HSE06+D3 run on hexagonal potassium arsenide (K3As) (space group P6_3/mmc) finished: theoretical electronic band gap = 0.84 eV
DD-r2SCANH run on beta-sodium aluminate finished: theoretical electronic band gap = 8.12 eV
DD-RSH-CAM with spin-orbit coupling run on monoclinic Li2S4SnZn (space group Pc) finished: theoretical electronic band gap = 4.21 eV; vs measured: band gap 2.87 eV (powder, diffuse reflectance)
DFT-HSE06 run on triclinic AlFeKMg2O12Si3 (space group P1) finished: theoretical electronic band gap = 2.99 eV
DFT-HSE06 run on orthorhombic CaO3Pt (space group Cmcm) finished: theoretical electronic band gap = 3.09 eV
evGW0 run on B20 GeRu (space group P2_13) finished: theoretical electronic band gap = 0.32 eV; vs measured: band gap 0.15 eV (B20 cubic, ceramic, electrical resistivity)
r2SCAN+rVV10 run on orthorhombic cesium pentafluorotellurate(IV) (CsTeF5) (space group Pnma) finished: theoretical electronic band gap = 5.41 eV
r2SCAN+rVV10 run on tetragonal Bi2SrZn (space group I4/mmm) finished: theoretical electronic band gap = 0.00 eV